formula, space group, theory, remark, result, experiment
RbLiCdS2, I-4m2, GGA-PBEsol, -, B_0 27 GPa, -
ZrPt2, Immm, GGA-PBEsol, -, density of electronic states g(E) within roughly 0.2 eV on either side of the Fermi level 0.604 states/eV per atom; average Fermi velocity 3.752 10⁵ m/s; G_Hill 46.74 GPa; Hill-averaged Young's modulus 130.4 GPa; Hill-averaged Poisson ratio 0.395, -
InAsSnS, R3m, r²SCAN, -, density of electronic states g(E) within roughly 0.2 eV on either side of the Fermi level 0.134 states/eV per atom, -
VSn3, I4/mmm, HSE, -, formation energy per atom 0.1 eV per atom, -
CuInO2, Pna21, r²SCAN, -, volume per atom 14 Å^3/atom, CuInO2 (R-3m): volume 13.60 Å³/atom (diffraction)
ordered Cs0.75K0.25I, Cmmm, HSE, -, v_t (polycrystal) 1.136 km/s; θ_D^el 98.40 K, -
HfNbV2C4, Cmmm, TM, -, formation energy per atom -0.6 eV per atom, -
CaF2, P42/mnm, AM05, doubtful: it includes the strain energy of another functional's geometry, formation energy per atom -3.8 eV per atom, "CaF2 (fluorite, Fm-3m): formation enthalpy -1228 kJ/mol (298.15 K)"